First-principles data

formula & symmetry & theory & average volume per atom [Å³ per atom] & experimental value \\
\hline
Chevrel-phase Mo3Se4 & - & r²SCAN & 22 & volume 21.06 Å³/atom (diffraction) \\
monoclinic Ca2MnSbO6 & No. 12 & r2SCAN+U & 12 & - \\
monoclinic Tl4SnS4 & No. 14 & HSE & 31 & volume 28.52 Å³/atom (293 K, diffraction) \\
KCdAs & P4/nmm & r²SCAN & 28 & - \\
rhombohedral RaMg2Sb2O8 & No. 148 & r²SCAN & 15 & - \\
monoclinic LiTi(HAsO4)(AsO4) & No. 7 & r2SCAN+U & 12 & - \\
Sc4S3 & Cmmm & r²SCAN & 19 & - \\
monoclinic AgBSeS & No. 9 & r²SCAN & 17 & - \\
orthorhombic Sc3ReO & No. 63 & r²SCAN & 16 & - \\
rhombohedral Mg3Rh4Sb & No. 166 & r²SCAN & 15 & - \\
hexagonal Ta2SnC & No. 194 & r²SCAN & 16 & - \\
triclinic Fe6Ti4O15 & No. 2 & r2SCAN+U & 11 & - \\